At the PBEsol+SOC level, trigonal GaBPSb (No. 156) shows a calculated direct band gap of 0.726 eV.
At the PBE0 level, cubic BAs (4 GPa) shows a calculated direct band gap of 4.904 eV. Measurements on BAs (F-43m) at ambient pressure find a smallest direct gap of 4.12 eV (298 K, ellipsometry).
According to GW (G0W0@PBEsol), tetragonal ScInN2 (No. 115) (-1.2% strain applied along the [001] axis) has a calculated direct band gap of 2.802 eV.
According to GW (G0W0@PBE), tetragonal LiBeAs (No. 129) (lattice parameters set to LiBeP values) has a calculated direct band gap of 2.142 eV.
According to HSE06 hybrid DFT, cubic CoAsS (No. 198) has a calculated direct band gap of 1.999 eV.
According to GW (G0W0@PBE), rock-salt BaSe (Fm-3m) has a calculated direct band gap of 3.323 eV. Experimentally, BaSe (Fm-3m) has a smallest direct gap of 3.66 eV (NaCl structure, 2 K, at X).
At the revPBE level, wurtzite SiC shows a calculated direct band gap of 3.933 eV. In the lab, SiC (cubic, F-43m) shows a smallest direct gap of 6.0 eV (300 K).
At the B3LYP level, tetragonal In2PAs (No. 115) shows a calculated direct band gap of 1.182 eV.
According to PBEsol0, trigonal GaAl2N3 (No. 156) has a calculated direct band gap of 5.011 eV. When GaAl2N3 (alloy, P63mc) is measured, the band gap is 4.87 eV (film, optical transmittance and reflectance).
At the DFT-LDA level, wurtzite MgSe (No. 186) shows a calculated direct band gap of 2.399 eV. In the lab, MgSe (zinc blende, F-43m) shows a band gap of 4.05 eV (300 K).
According to GW (G0W0@PBE), trigonal B2NP (No. 156) (+2.4% strain applied along the [1-100] axis) has a calculated direct band gap of 1.578 eV.
At the HSE06@PBE level, rhombohedral InAlN2 (No. 160) shows a calculated direct band gap of 1.928 eV. Experimentally, Al0.5In0.5N (alloy, wurtzite, P63mc) has an optical gap of 2.56 eV (film, sputtered on sapphire, degenerate n-type 10^20-10^21 cm-3, Burstein-Moss shifted).
According to DFT (PBE), antifluorite Li2S (Fm-3m) has a calculated direct band gap of 4.378 eV.
According to HSE06 hybrid DFT, orthorhombic GeSi3 (No. 42) (under uniaxial strain of +2% in the [100] direction, other dimensions fixed) (remark: doubtful: the step to a band edge, which was taken from another method's bands, may not hold here) has a calculated direct band gap of 0.643 eV.
At the HSE06@PBE level, matlockite-type SrFCl (P4/nmm) shows a calculated direct band gap of 7.338 eV.
At the HSE06 hybrid DFT level, 2H-CuYO2 (No. 194) shows a calculated direct band gap of 4.292 eV.
According to r²SCANh, trigonal In3AlN4 (No. 156) has a calculated direct band gap of 1.244 eV.
At the GLLB-SC level, rock-salt SrO (No. 225) (+2.25% isotropic strain within the (001) plane) shows a calculated direct band gap of 6.891 eV. Experimentally, SrO (Fm-3m) has a smallest direct gap of 5.79 eV (at X, at an unstated temperature, by optical measurements, on a single crystal).
At the HSE06 hybrid DFT level, CaBGeH (P3m1) shows a calculated direct band gap of 2.364 eV.
According to HSE06@PBE, rhombohedral LiYSe2 (No. 166) has a calculated direct band gap of 3.688 eV.
According to HSE06@PBE, tetragonal GaAl2P2Sb (No. 119) (lattice parameters set to GaAl2P2As values) has a calculated direct band gap of 1.627 eV.
According to BLYP, trigonal ScCuS2 (No. 156) has a calculated direct band gap of 1.508 eV. In the lab, it shows a smallest direct gap of 2.3 eV (optical absorption).
At the HSE06@PBE level, AgBiS2 (R-3m) shows a calculated direct band gap of 1.768 eV.
According to BLYP, TiSiC2 (P-4m2) (+2% biaxial strain in the (110) plane) has a calculated direct band gap of 0.365 eV.